First-principles data

According to DFT-PBEsol, PdNbGe (#186) has a cell volume per atom of 15.6 Å³/atom. At the r2SCAN50 level, ordered K₂Si₀.₅Ge₀.₅As₂ (#23) shows a cell volume per atom of 29.7 Å³/atom. At the DFT-r2SCAN level, Ga₅In₂N₆Sb (#160) shows a cell volume per atom of 14.9 Å³/atom. According to SevenNet-l3i5 (machine-learned potential), FeBaSO₆ (#149) has a cell volume per atom of 13.7 Å³/atom. According to DFT-r2SCAN, La₂Mg₃Ba (#123) has a cell volume per atom of 34.6 Å³/atom. At the DFT-PBEsol level, CaZrIr2Al (I-4m2) shows a cell volume per atom of 19.8 Å³/atom. At the DFT-PBEsol level, LiAuRb₂Se₂ (#12) shows a cell volume per atom of 33.9 Å³/atom. At the MS1 level, NaLi2BrI2 (I4/mmm) (at 3 GPa) shows a cell volume per atom of 24.3 Å³/atom. At the HISS level, ordered LaAl₁.₅Ga₀.₅ (#25) shows a cell volume per atom of 25.1 Å³/atom. At the DFT-HSE06 level, L21 GaFe₂Mn (remark: not the ground state; doubtful) shows a cell volume per atom of 14.1 Å³/atom. At the DFT-PBEsol level, Cu₂Pt₂La (#123) shows a cell volume per atom of 18.1 Å³/atom. At the DFT-r2SCAN level, LiSr2AuO4 (P4/mmm) shows a cell volume per atom of 14.0 Å³/atom. At the DFT-r2SCAN level, BaCuBiSe3 (P21/m) shows a cell volume per atom of 28.3 Å³/atom. According to DFT-PBEsol, TaP (#62) has a cell volume per atom of 15.7 Å³/atom. According to DFT-r2SCAN, SrCa2Ga4 (Immm) (+3.6% biaxial strain in the (001) plane) has a cell volume per atom of 27.4 Å³/atom. According to Stillinger-Weber (force field), HgCd₅S₅Se (#156) has a cell volume per atom of 25.4 Å³/atom. According to rVV10, SnW₂Se₄STe (#8) has a cell volume per atom of 24.4 Å³/atom. At the PET-MAD-S 1.6 (machine-learned potential) level, Al₃Ru₂ (#139) shows a cell volume per atom of 13.6 Å³/atom. According to PET-OMAD-S (machine-learned potential), GaRh₃CaGe (#187) has a cell volume per atom of 16.8 Å³/atom. At the DFT-PBEsol level, AgPd₂Hf (#139) shows a cell volume per atom of 16.1 Å³/atom. At the rVV10 level, GeAs2S2Te2 (R3m) shows a cell volume per atom of 25.4 Å³/atom. At the DFT-PBEsol level, WC-type MoP (+0.8% strain applied along the [11̄00] axis) shows a cell volume per atom of 14.2 Å³/atom. In experiments on unstrained MoP (P-6m2), the volume is 14.35 Å³/atom (diffraction). At the DFT-PBEsol level, ordered Ba₀.₅Sr₀.₅ZnOS (#156) shows a cell volume per atom of 19.7 Å³/atom. At the MACE-MPA-0+D3(BJ) (machine-learned potential) level, chalcopyrite GaCuTe₂ shows a cell volume per atom of 27.1 Å³/atom.